First-principles data

1. tetragonal ordered Mg₀.₅Zn₀.₅Te (I4̄2d), (110) biaxial strain, ε = -1%: HSEsol+SOC V/N 30 Å^3/atom
2. tetragonal rutile SnO₂: optB88-vdW V/N 12 Å^3/atom [measured: volume = 11.91 Å³/atom (diffraction)]
3. NbNiGe (I4/mmm): vdW-DF-cx V/N 14 Å^3/atom
4. GaN, (112̄0) biaxial strain, ε = +1%: DFT-LDA V/N 11 Å^3/atom [measured: unstrained GaN (P63mc): volume = 11.52 Å³/atom (diffraction)]
5. trigonal HfSSe (P3m1), (0001) biaxial strain, ε = -1%: rVV10 V/N 24 Å^3/atom
6. orthorhombic ReNi₅ (Cmmm): HISS V/N 11 Å^3/atom
7. tetragonal Nb₄Ni₄Si₃Ge (I4mm): MACE-MPA-0 (machine-learned potential) V/N 14 Å^3/atom
8. tetragonal MgZrRh (P4/nmm): DFT (PBEsol) V/N 18 Å^3/atom